Calculated properties

Formula & Symmetry & Case & Functional & Remark & Result & experimental value \\
\hline
HfTaC2 & P4/mmm & - & r²SCAN & - & volume 11.7 Å³/atom & - \\
Si2GeO6 & C222 & - & PBE & doubtful & hole mass (harmonic mean over directions) 2.844 m_e & - \\
Ge2SiC & Cm & - & PBEsol & doubtful: the k-mesh, or the interpolation on it, may be too coarse & density of states within about 0.2 eV of the Fermi level 0.322 states/eV per atom & - \\
InAlPSb & R3m & +2% isotropic strain within the (0001) plane & PBE & - & volume 29.0 Å³/atom & - \\
Mg2ZnO3 & Immm & - & PBE & - & formation energy -2.26 eV/atom & - \\
NiCu$_3$Al$_3$ & Cm & - & PET-OMat-S (machine-learned potential) & - & volume 12.7 Å³/atom & - \\
LuNaAsCl & - & ultrathin sheet & PBEsol & - & theoretical smallest direct gap 0.888 eV & - \\
Pb$_2$SnS$_2$Se & Cm & - & PET-OMat-S (machine-learned potential) & doubtful & formation energy -0.51 eV/atom & - \\
rock-salt magnesium oxide & - & - & PBEsol & - & bulk modulus 158 GPa & bulk modulus = 163.1 GPa (experimental value quoted from Sinogeikin and Bass) \\
CuNi$_4$FeS$_8$ & F$\bar{4}$3m & -1% strain applied along the [111] axis & PBE & - & density of states within about 0.4 eV of the Fermi level 0.570 states/eV per atom & - \\
NbGaC$_2$ & P$\bar{3}$m1 & - & PET-OMAD-S (machine-learned potential) & - & lowest optical phonon at the zone centre (negative if imaginary) 88.18 cm⁻¹ & - \\
Mn$_3$Fe$_9$Co$_4$ & Pmmm & -1.5% strain applied along the [001] axis & PBE & - & magnetic moment 2.04 μB/atom & - \\
TaMoN$_2$ & P$\bar{6}$m2 & - & PET-OMat-S (machine-learned potential) & - & bulk modulus 353 GPa & - \\
HfTi$_5$N$_6$ & P$\bar{6}$m2 & - & AM05 & doubtful: it includes the strain energy of another functional's geometry & formation energy -1.96 eV/atom & - \\
ScBN2 & P3m1 & at 4 GPa & GW (G0W0@PBE) & - & theoretical smallest direct gap 2.868 eV & - \\
kyawthuite (bismuth antimonate) & C2/c & - & PBEsol & - & volume 13.1 Å³/atom & volume = 12.86 Å³/atom (293 K, diffraction) \\
AgCuAl$_2$ & Cm & - & vdW-DF & - & density of states within about 0.2 eV of the Fermi level 0.333 states/eV per atom; mean Fermi velocity 10.26 10⁵ m/s & - \\
Co$_3$IrSi$_4$ & R3 & - & LAK & doubtful: it includes the strain energy of another functional's geometry & formation energy -0.32 eV/atom & - \\
GeBiSb$_3$Te$_7$ & P3m1 & - & LDA & doubtful: it includes the strain energy of another functional's geometry & formation energy -0.11 eV/atom & - \\
hexagonal close-packed nickel & - & +1.6% strain applied along the [1$\bar{1}$00] axis & PBEsol & without LO-TO splitting & highest zone-center phonon 305 cm-1 & - \\
ZrTi$_2$N$_3$ & Immm & -1% strain applied along the [010] axis & PBE & - & density of states within about 0.2 eV of the Fermi level 0.421 states/eV per atom; energy relative to the unstrained cell 1.710 meV/atom; uniaxial stress, positive in tension -5.022 GPa & - \\
Cd$_3$Bi$_2$S$_2$Cl$_8$ & C2/m & - & PBE+D3(BJ) & - & electron effective mass 0.79 m_e & - \\
CsHfF3 & Pm-3m & - & LDA & - & volume 16.1 Å³/atom & - \\
WMoTe2S2 & - & sheet & PBE+SOC & - & density of states within about 0.2 eV of the Fermi level 0.336 states/eV per atom & - \\
CdHgZn2Te4 & I-4 & +1.5% uniaxial strain along [110] & PBEsol & - & mean transverse strain -0.479 % & - \\
ordered Mg$_{0.6}$Cd$_{0.4}$O & Immm & - & r²SCAN & - & theoretical smallest direct gap 2.507 eV & - \\
niobium ditelluride & - & ultrathin sheet & PBEsol & - & density of states within about 0.2 eV of the Fermi level 1.131 states/eV per atom & - \\
hcp gold & P6$_3$/mmc & (11$\bar{2}$0) biaxial strain, ε$_∥$ = +1.6%, ε$_⊥$ = 0 & EAM (force field) & - & lowest optical phonon at the zone centre (negative if imaginary) 54.58 cm⁻¹ & - \\
Ca$_2$ZnCl$_6$ & - & ultrathin sheet & HSE06@PBE & - & electron affinity 3.21 eV & - \\
Pb$_3$Zn$_3$S$_5$Te & P3m1 & - & r²SCAN & - & volume 28.0 Å³/atom & - \\
cubic zirconia & Fm$\bar{3}$m & - & PBE & without LO-TO splitting & highest zone-center phonon 551 cm-1 & ZrO2 (monoclinic, P21/c): highest zone-centre phonon = 753 cm⁻¹ (powder, Raman spectroscopy) \\
RbCdSb & P4/nmm & -1.2% isotropic strain within the (001) plane & PET-OMAD-S+D3(BJ) (machine-learned potential) & without LO-TO splitting & highest zone-center phonon 153 cm-1 & - \\